Computed values

PBEsol run on AlSc₂YN₄ in No. 139 finished: bulk elastic modulus = 201 GPa
rVV10 run on SnTiPb₂O₆ in No. 99 finished: bulk elastic modulus = 75 GPa
revPBE run on face-centered cubic cobalt finished: bulk elastic modulus = 196 GPa; vs expt.: bulk modulus = 187 GPa (fcc)
MACE-MPA-0 (machine-learned potential) run on Zn₂HgTe₃ in No. 186 finished: bulk elastic modulus = 42 GPa
SevenNet-0 (machine-learned potential) run on VTiO₄ in No. 26 finished: bulk elastic modulus = 66 GPa
PET-OMat-S (machine-learned potential) run on GaRu3C in Pm-3m, on the lattice of ZrRu3C finished: bulk elastic modulus = 192 GPa
PET-MAD-S 1.6 (machine-learned potential) run on Mo₂W₂ZrHf in No. 44 finished: bulk elastic modulus = 173 GPa
PW91 run on NbTaC2 in P4/mmm finished: bulk elastic modulus = 316 GPa
PBE run on aluminum nitride in No. 225, same cell size and shape as TiN finished: bulk elastic modulus = 146 GPa; vs expt.: unstrained AlN (Fm-3m): bulk modulus = 304 GPa (shock compression equation of state)
PBE run on InAuLa in No. 189 finished: bulk elastic modulus = 70 GPa
PBEsol run on CdCuMg₂ in No. 225 finished: bulk elastic modulus = 64 GPa
PBEsol run on CsCl-type iron monoaluminide finished: bulk elastic modulus = 191 GPa; vs expt.: bulk modulus = 152 GPa (B2)
PET-OMAD-S (machine-learned potential) run on SiGe in No. 156 finished: bulk elastic modulus = 76 GPa
MACE-MPA-0 (machine-learned potential) run on BN in F-43m finished: bulk elastic modulus = 351 GPa; vs expt.: bulk modulus = 369 GPa (cubic)
PBE run on Pb2ZrSnO6 in Cm finished: bulk elastic modulus = 116 GPa
MACE-MPA-0 (machine-learned potential) run on Hf₂ZrBa₃O₉ in No. 123 finished: bulk elastic modulus = 156 GPa
MACE-MPA-0 (machine-learned potential) run on GaAlCO in P3m1 (remark: doubtful: it relaxed to a cell whose proportions differ from the given one's by over 8%) finished: bulk elastic modulus = 112 GPa
SevenNet-0 (machine-learned potential) run on GeZr₂O₆ in No. 21 finished: bulk elastic modulus = 77 GPa
PET-OMAD-S (machine-learned potential) run on Na₃AsSe₄ in No. 217, same cell size and shape as Na₃PSe₄ finished: bulk elastic modulus = 25 GPa
r2SCAN run on delta-hafnium mononitride finished: bulk elastic modulus = 292 GPa; vs expt.: bulk modulus = 306 GPa (rock salt, from single-crystal elastic constants)
PET-OMAD-S (machine-learned potential) run on AgW₄ in No. 87 finished: bulk elastic modulus = 255 GPa
PET-OMAD-S (machine-learned potential) run on Ru₂TaTi in No. 225 finished: bulk elastic modulus = 231 GPa
r2SCAN run on rock-salt ScBi in Fm-3m finished: bulk elastic modulus = 64 GPa
RPBE run on PbSc₃C in No. 221 finished: bulk elastic modulus = 89 GPa